Simulation summary

* CaCuF$_{4}$ (P2$_{1}$/c): GGA-PBEsol largest atomic spin magnetic moment 0.724 μB
* Mn2CoGa (P4mm), on the lattice of Mn2CoAl: r²SCAN (remark: doubtful: a reported test of magnetic order or of stability may not show what is said of it) largest atomic spin magnetic moment 3.440 μB
* BaFe$_{2}$Se$_{4}$ (I4/m): PBEsol+SOC (remark: not the ground state) largest atomic spin magnetic moment 2.278 μB, largest orbital moment magnitude on any atom 0.109 μB [experiment: ordered moment = 2.09 μB (for Fe, 2 K, neutron powder diffraction)]
* SrMn$_{2}$Sb$_{2}$ (I4/mmm), under 0.5 GPa pressure: PBEsol+SOC largest atomic spin magnetic moment 3.689 μB, largest orbital moment magnitude on any atom 0.041 μB
* La$_{2}$FeAlO$_{6}$ (I4/m), (001) plane strained biaxially by +3%: PBEsol+U (remark: not the ground state) largest atomic spin magnetic moment 4.256 μB
* Na$_{2}$MnSnS$_{4}$ (I$\bar{4}$): HSE largest atomic spin magnetic moment 4.462 μB
* V$_{4}$In$_{3}$ (P6/mmm), lattice fixed to that of Ti$_{4}$In$_{3}$: optB88-vdW (remark: doubtful) largest atomic spin magnetic moment 1.567 μB
* FrFeF$_{6}$ (R$\bar{3}$m): r²SCAN+rVV10 largest atomic spin magnetic moment 2.409 μB
* MnHfO$_{3}$ (R$\bar{3}$), lattice fixed to that of MnPtO$_{3}$: mBEEF largest atomic spin magnetic moment 4.519 μB
* AgCuF6 (P312), +1.2% shear strain between [11-20] and [1-100]: SCAN+rVV10 (remark: doubtful: the run may have ended in a false, metastable or unconverged electronic or spin state) largest atomic spin magnetic moment 0.000 μB
* Mn$_{2}$SnS$_{4}$ (Cmmm), +1.5% shear deformation between [010] and [100]: rev-vdW-DF2+SOC largest atomic spin magnetic moment 4.164 μB, largest orbital moment magnitude on any atom 0.007 μB
* Mn$_{3}$V$_{2}$O$_{8}$ (P$\bar{1}$): PBEsol+SOC largest atomic spin magnetic moment 4.339 μB, largest orbital moment magnitude on any atom 0.003 μB [experiment: Mn3V2O8 (Cmce): ordered moment = 3.9 μB (for Mn, 3.04 K, neutron powder diffraction)]